Compound  Space group  Case  lab value  Method  Remark  Result
HfSn2S4Se2  P-3m1  -  -  HSE06+D3(BJ)  -  computed minimum vertical band gap 2.049 eV
hexagonal GaPt₂Mg₄Ge  P6̄m2  -  -  DFT-LDA  -  reflectance (589 nm) 55.61 %; refractive index at 589 nm 2.788; imaginary part of the refractive index at 589 nm 3.283; refractive index at 193 nm 1.452; imaginary part of the refractive index at 193 nm 1.861
orthorhombic GaSc  Pnma  -  -  MACE-MPA-0 (machine-learned potential)  -  bulk elastic modulus 74 GPa
Pd7Hg  Fm-3m  -  -  DFT (PBEsol)  -  G_VRH 53.50 GPa; VRH Young's modulus 146.6 GPa; stiffness matrix element C11 231.2 GPa; stiffness matrix element C12 167.4 GPa; stiffness matrix element C44 75.63 GPa; Voigt-Reuss-Hill Poisson ratio ν_VRH 0.370
rhombohedral CoIrZr₂  R3̄m  strained +2.25% in shear between [110] and [001]  -  PBEsol+DMFT  -  computed band gap E_g 0.00 eV
Mn3Pt7  C2/m  no spin  -  BEEF-vdW  doubtful: it includes the strain energy of another functional's geometry  energy difference ΔE with respect to the ferromagnetically initialised state 1252 meV per Mn atom
cubic Cu₃BeO₄  P4̄3m  -  -  hybrid DFT (HSE06)  -  lowest zone-center optical phonon frequency (negative if imaginary) -139.4 cm^-1
tetragonal ZnEuSbF  P4/nmm  strained +2.25% in shear between [001] and [100]  -  v2-sregTM  -  D(E) averaged from about 0.2 eV below to about 0.2 eV above E_F 2.127 states/eV per atom; spin polarisation near the Fermi level 98.79 %; maximum atom-resolved spin moment 6.554 μB
tetragonal Cu₂Ba₂PSbF₂  P4mm  lattice fixed to that of Ba₂Cu₂AsSbF₂  -  DFT (r2SCAN)  -  D(E) averaged from about 0.2 eV below to about 0.2 eV above E_F 0.339 states/eV per atom
tetragonal IrCr₈  I4/mmm  -3% uniaxial deformation along [001]  -  MVS  -  D(E) averaged from about 0.2 eV below to about 0.2 eV above E_F 0.974 states/eV per atom
tetragonal PtFe₄  I4/m  -  -  PET-OMat-S (machine-learned potential)  -  formation enthalpy -0.08 eV/atom
monoclinic AlScLu₂O₆  C2/m  -  -  DFT (r2SCAN)  -  electron effective mass m* 0.62 m_0
monoclinic C₂H₄O₂SSe  Pc  -  -  r2SCAN+D3(BJ)  -  electron effective mass m* 1.01 m_0
TiRu2Ni  P4/mmm  on the lattice of WRu2Ni  -  LAK  -  total magnetic moment per atom 0.07 Bohr magnetons per atom
orthorhombic ScYLi₂Te₄  Imma  -  -  BLYP  -  directional harmonic mean hole mass ⟨1/m_h*⟩⁻¹ 0.351 m_0
tetragonal Cu₄Ni₅Rh  P4/mmm  -  -  DFT-LDA  -  total magnetic moment per atom 0.13 Bohr magnetons per atom
cubic Al₂RuTi  F4̄3m  -  -  hybrid DFT (HSE06)  -  computed minimum vertical band gap 0.901 eV; directional harmonic mean hole mass ⟨1/m_h*⟩⁻¹ 0.529 m_0
tetragonal Rb₂TeCl₄Br₂  I4/mmm  +0.8% uniaxial deformation along [110]  -  hybrid DFT (HSE06)  -  computed minimum vertical band gap 3.330 eV; directional harmonic mean hole mass ⟨1/m_h*⟩⁻¹ 1.380 m_0
orthorhombic Pt₃Ag₂IrMo₂  Pmm2  -3% uniaxial deformation along [001]  -  MS0  -  computed band gap E_g 0.00 eV
tetragonal Pt₂La₃N₃P₂  I4/mmm  -  -  optB88-vdW  -  D(E) averaged from about 0.2 eV below to about 0.2 eV above E_F 0.344 states/eV per atom
rhombohedral Gd₂C  R3̄m  -  saturation moment per atom = 5.2 μB (anti-CdCl2-type layered rhombohedral, single crystal, 2 K, vibrating sample magnetometry)  vdW-DF-cx+U  -  total magnetic moment per atom 5.14 Bohr magnetons per atom
monoclinic In₂Sc₂P₃F₃  C2  +3% uniaxial deformation along [010]  -  DFT (PBEsol)  -  directional harmonic mean hole mass ⟨1/m_h*⟩⁻¹ 1.182 m_0; strain energy E_s 1.975 meV/atom; uniaxial normal stress (compression negative) 1.157 GPa
hexagonal Lu₂AsTe  P6₃/mmc  -  -  MACE-MPA-0 (machine-learned potential)  -  stiffness matrix element C44 39.50 GPa; Voigt-Reuss-Hill Poisson ratio ν_VRH 0.263; longitudinal wave velocity of the polycrystalline aggregate 3.433 km s⁻¹; aggregate shear-wave velocity V_S 1.948 km s⁻¹; Debye temperature from elastic constants 219.6 K
Ni10Au2In3Bi  Pmmm  -  -  MACE-MPA-0 (machine-learned potential)  -  bulk elastic modulus 136 GPa
monoclinic ordered PdSe₀.₅S₁.₅  P2₁  -0.8% (001) biaxial strain  -  M06-SX  -  computed band gap E_g 1.37 eV
tetragonal Al₅Ni₃PtCo  I4/mmm  -  -  DFT (PBEsol)  -  formation enthalpy -0.71 eV/atom
triclinic C₂₀H₁₀N₂  P1̄  pressure: 4 GPa  -  GW (G0W0 from HSE06)  -  computed band gap E_g 2.06 eV
trigonal AlAgBaF₆  P312  pressure: 1.5 GPa  -  hybrid DFT (HSE06)  -  computed minimum vertical band gap 5.135 eV; median energy of optical transitions 16.67 eV
rhombohedral HfTeHI  R3m  strained +6.75% in shear between [11̄00] and [0001]  -  DFT (r2SCAN)  -  computed band gap E_g 1.67 eV
Na2AlGaSSe3  P1  -  -  hybrid DFT (HSE06)  -  computed band gap E_g 3.48 eV
cubic ZrBa₆O₈  Fm3̄m  -  -  WC  -  atomic volume 20.5 Å3/atom
trigonal GaIn₂La₃  P3̄m1  +1.6% (112̄0) biaxial strain  -  DFT (PBEsol)  -  atomic volume 28.9 Å3/atom